1. zinc-blende CdS (space group F4̄3m), cadmium-site germanium, 1 in 16: DFT-LDA theoretical width of the largest electronic gap close to EF 0.694 eV, theoretical E_gap (HOMO-LUMO) 0.694 eV [measured: undoped CdS (zincblende, F-43m): band gap = 2.4 eV (300 K, direct)]
2. K₂H₂MnOF₅ (space group P2₁/m), oxygen-site nitrogen, 1 in 4: HSE06 hybrid DFT (remark: not the ground state) theoretical width of the largest electronic gap close to EF 2.611 eV, theoretical E_gap (HOMO-LUMO) 2.611 eV, M_tot per cell 17 Bohr magnetons, highest spin moment of any atom 3.470 Bohr magnetons
3. Cs₄RuO₄ (cesium ruthenium oxide) (space group I4/m), oxygen-site nitrogen, 1 in 16: r2SCAN+D3(BJ)-ATM (remark: not the ground state) theoretical width of the largest electronic gap close to EF 0.665 eV, theoretical E_gap (HOMO-LUMO) 0.665 eV
4. ScAlO3 perovskite (space group Pnma): DD-r2SCANH theoretical width of the largest electronic gap close to EF 7.661 eV, theoretical E_gap (HOMO-LUMO) 7.661 eV
5. Cu₄In₃GaO₈ (copper indium gallium oxide) (space group P2/m): DFT (PBEsol) theoretical width of the largest electronic gap close to EF 0.392 eV, theoretical E_gap (HOMO-LUMO) 0.392 eV
6. In3AlAsSb3 (space group C2), neutral Al-on-As antisite, 48-atom cell: HSE06 hybrid DFT theoretical width of the largest electronic gap close to EF 0.341 eV
7. MgP₂ (magnesium phosphide) (space group P4₃2₁2), magnesium-site lithium, 1 in 16: TM theoretical width of the largest electronic gap close to EF 1.349 eV, theoretical E_gap (HOMO-LUMO) 0.000 eV
8. wurtz-stannite Ag₂CdSiS₄, cadmium-site thallium, 1 in 4: DFT-LDA (remark: doubtful: the moment doesn't fit the electron count, so bands are partly filled on this k-mesh) theoretical width of the largest electronic gap close to EF 0.832 eV, theoretical E_gap (HOMO-LUMO) 0.000 eV [measured: undoped Ag2CdSiS4 (Pmn21): band gap = 2.56 eV (powder, diffuse reflectance)]